DFT results

| Formula | Symmetry | System | Method | Remark | Result | measured |
|---|---|---|---|---|---|---|
| wurtzite SnC | P63mc | - | GGA-PBE | - | lowest Γ-point phonon frequency excluding acoustic modes (imaginary reported as negative) 97.53 1/cm | - |
| Mn2PtNi5 | P4/mmm | -3% uniaxial strain along [100] | GGA-PBEsol | - | atomic volume 11 Å^3/atom | - |
| wurtzite ZnO | - | +2% uniaxial strain along [0001], other dimensions held | GGA-PBE | without LO-TO splitting | maximum zone-center phonon frequency (no LO-TO splitting) 497 1/cm | unstrained ZnO (P63mc): highest zone-centre phonon 551.7 cm⁻¹ (single crystal, 10 K, inelastic neutron scattering) |
| SnSiO4 | I4_1/a | - | PBE0@PBE | - | computed bandgap 4.2 eV | - |